## IrPtSi2(010) [P21/m, #11], 5.3-Å-thick slab
GGA-PBEsol results
workfunction: 4.90 eV

## CoAl3 [R-3m], (11-20) surface, 7.0 Å film
r²SCAN results
remark: doubtful
workfunction: 4.21 eV

## nickeline (NiAs) [P63/mmc]
revPBE results
calculated energy gap: 0.00 eV
experiment: band gap = 0 eV (niccolite, metallic, no gap)

## ordered W0.75Mo0.25Si2 [Immm, #71]
GGA-PBE results
average DOS within approximately ±0.4 eV of the Fermi level: 0.135 states/eV per atom

## Na2S(001) [Pnma, #62], 4.2-Å-thick slab
HSE06@PBE results
calculated energy gap: 2.47 eV

## CuLaOSe [P4/nmm, #129]
r²SCAN results
unit-cell parameter a: 4.055 Å
unit-cell edge length c: 8.815 Å
experiment: a = 4.067, c = 8.801 Å

## B4CoIr10Mg4Ni [P4/m, #83]
LDA results
average DOS within approximately ±0.4 eV of the Fermi level: 0.626 states/eV per atom
spin polarisation near the Fermi level: -11.83 %
largest atomic spin magnetic moment: 1.596 μ_B

## TaW, (100) film, about 8 Å thick, with Nb for the outermost Ta
r²SCAN results
workfunction: 3.89 eV

## C3NbTaTi(010) [Imm2, #44], 8.8-Å-thick slab
GGA-PBEsol results
calculated energy gap: 0.00 eV

## ClCsO3(100) [Pmn21, #31], 6.6-Å-thick slab
GGA-PBE results
average nearest-neighbour interatomic distance: 1.840 Å
film thickness (nucleus to nucleus): 5.317 Å
minimum atomic pair distance r_min: 1.503 Å

## Si6Ta2W(001) [C222, #21], 6.5-Å-thick slab
r²SCAN results
average DOS within approximately ±0.2 eV of the Fermi level: 0.727 states/eV per atom

## AsGa3P2 [P3m1, #156], neutral Ga vacancy (V_Ga) (next to 1 As and 3 P), 24-atom simulation cell, with respect to the elemental phases
SevenNet-l3i5 (machine-learned potential) results
defect formation enthalpy ΔH_f: 2.84 eV

## Mg3STe2(11-20) [P-3m1, #164], 8.0-Å-thick slab
WC results
VBM depth below vacuum: 5.00 eV

## Si2Sr [R-3m, #166], neutral Sr vacancy (V_Sr), silicon-rich, 36 atoms/cell
GGA-PBEsol results
defect formation enthalpy ΔH_f: 1.41 eV

## B2 RuAl [Pm-3m], (110) surface, 6.4 Å film
GGA-PBE results
γ_surf: 2.23 J/m^2

## Si2Ta(001) [Fddd, #70], 6.5-Å-thick slab
GGA-PBE results
average nearest-neighbour interatomic distance: 2.604 Å
film thickness (nucleus to nucleus): 4.534 Å
minimum atomic pair distance r_min: 2.558 Å

## TaNbRu2 [P4/mmm], (110) surface, 8.7 Å film
r²SCAN results
average DOS within approximately ±0.2 eV of the Fermi level: 0.941 states/eV per atom

## FeMnP2 [Pmn21, #31]
PET-OMat-S (machine-learned potential) results
min. optical phonon freq. at Γ (imag. as negative): 180.1 cm⁻¹

## AgCuCl2 [P3m1], (11-20) surface, 5.9 Å film
GGA-PBEsol results
calculated energy gap: 1.52 eV

## Ga2InSb3(100) [I-4m2, #119], 6.6-Å-thick slab
GGA-PBEsol results
remark: doubtful
workfunction: 4.56 eV

## Sc3Al2GaN6 [C2/m]
GGA-PBE results
cell volume per atom: 10.2 Å³ per atom

## Al4CoNiRu2 [R-3m, #166], neutral Co on the Al site (Co_Al) (14-fold site), calculated in a cell of 32 atoms
GGA-PBEsol results
average DOS within approximately ±0.4 eV of the Fermi level: 0.425 states/eV per atom
spin polarisation near the Fermi level: -19.58 %
net spin magnetization integrated over the cell: 2.946 μ_B
largest atomic spin magnetic moment: 1.773 μ_B

## wurtzite CdS [P63mc, #186], neutral S vacancy (V_S), sulfur-rich, 36 atoms/cell
PET-OMat-S (machine-learned potential) results
defect formation enthalpy ΔH_f: 2.76 eV

## AlB2Fe2 [Cmmm, #65]
AM05 results
average DOS within approximately ±0.4 eV of the Fermi level: 0.533 states/eV per atom
spin polarisation near the Fermi level: -8.57 %
largest atomic spin magnetic moment: 1.179 μ_B
experiment: ordered moment = 1 μB (orthorhombic AlFe2B2 type, powder, for Fe, magnetometry)